At the HSE level, scheelite HfGeO4 shows a calculated E_gap of 6.21 eV. According to r²SCAN, GdCo2Be2 [#139] has a ΔEf of -0.03 eV per atom. At the HSE level, tetragonal AgInSe2 shows a total magnetic moment per atom of 0.00 μB per atom. According to r2SCAN+rVV10, at 300 K with vibrations, KOH·2H2O [P4mm] has a V(300 K) from r2SCAN with phonon contributions of 9.10 Å^3/atom. At the r2SCAN+U level, KUOsO6 [F-43m] shows a cell volume per atom of 14.5 Å^3/atom. At the HSE level, TaSCl [#160] shows a calculated direct band gap of 1.25 eV. According to r2SCAN+U, Cr2Os3O10 [#136] has a total magnetic moment per atom of 0.21 μB per atom. According to GGA-PBE, VRu2Ir5 [#65] has a modulus of rigidity (G) of 201 GPa and an E of 500 GPa. At the HSE06+D3 level, BaCd2I6 [#164] shows a calculated direct band gap of 3.31 eV, a ρ_calc of 5.47 g/cm^3 and a ΔE vs. competing phases of 100 meV atom⁻¹. According to GGA-PBE, Li2MoO4 [#70] has a ΔEf of -2.18 eV per atom. Measurements on Li2MoO4 (R-3) find a formation enthalpy of -1520 kJ/mol (298.15 K, National Bureau of Standards evaluation of thermochemical measurements). According to r²SCAN, Sr3Ga2P4 [#15] has a cell volume per atom of 25.0 Å^3/atom. At the r2SCAN+rVV10 level, Cs7Cu2Cl11 [#2] shows a ΔEf of -1.86 eV per atom. According to r²SCAN, Cu2FeCrS4 [#121] has a largest atomic magnetic moment of 3.39 μB, a net magnetization of 0.16 T, an absolute spin polarisation at the Fermi level of 100 % and an energy of the lowest non-ferromagnetic order relative to the ferromagnetic state of -124 meV per magnetic atom. According to r²SCAN, Li3Rh2Si2 [#217] has a ΔEf of -0.72 eV per atom. According to r²SCAN, Ti4SiB [#125] has a calculated E_gap of 0.00 eV. According to r2SCAN+rVV10, W4Si8N16Se3 [#1] has a ΔEf of -1.03 eV per atom. According to PBE0, Li3AlF6 [R3] has a ΔEf of -3.37 eV per atom. Experimentally, Li3AlF6 (B) has a formation enthalpy of -808.7 kcal/mol (298 K). At the r²SCAN level, Na2OsTaO6 [#11] shows a calculated E_gap of 0.00 eV. At the GGA-PBE level, TmFeNi3B4 [#25] (remark: 4f moments left out) shows a total magnetic moment per atom of 0.00 μB per atom. According to r²SCAN, SrGaTaO5 [C2/c] has a ΔEf of -2.95 eV per atom. At the r²SCAN level, Mg2VReO6 [#146] shows a ΔEf of -2.41 eV per atom. At the r2SCAN+D4 level, PtAu2I4 [#87] shows a ρ_calc of 6.51 g/cm^3. According to r2SCAN+rVV10, TlAg2CuTe2 [#12] has a ΔEf of -0.14 eV per atom. According to r2SCAN+U, Ba2Eu2ON2 [I4/mmm] has a divalent-to-trivalent valence transition energy of 0.27 eV per ion and a volume contraction on going from the divalent to the trivalent state of -1.2 %. At the r²SCAN level, NaRh6GeAs3 [#187] shows a cell volume per atom of 15.2 Å^3/atom. According to r2SCAN+U, Fe3V3O10 [P-1] has a calculated E_gap of 0.28 eV. According to a test of r2SCAN's magnetic order (no splitting calculated), K6Fe2O5 [#8] has an average altermagnetic splitting ⟨ΔE⟩ from HSE06 of 0.000 eV. According to r2SCAN+rVV10, manganosite (MnO) has a cell volume per atom of 10.6 Å^3/atom. In the lab, MnO (Fm-3m) shows a volume of 10.99 Å³/atom (diffraction). According to r2SCAN+rVV10, TiMnIrPt [#216] has a cell volume per atom of 14.8 Å^3/atom. According to GGA-PBE, TbSI [#63] (remark: 4f moments left out) has a total magnetic moment per atom of 0.00 μB per atom. According to r2SCAN+U, TlVF3 [P63mc] has a cell volume per atom of 17.1 Å^3/atom. At the r²SCAN level, Li2CoAlO4 [#164] shows a cell volume per atom of 8.2 Å^3/atom.